DFT results

| compound | space group | case | method | atomic volume [Å^3/atom] | experiment |
|---|---|---|---|---|---|
| NbRh | #123 | +0.8% biaxial strain in the (100) plane | r²SCAN | 15.8 | unstrained NbRh (P4/mmm): volume 15.38 Å³/atom (diffraction) |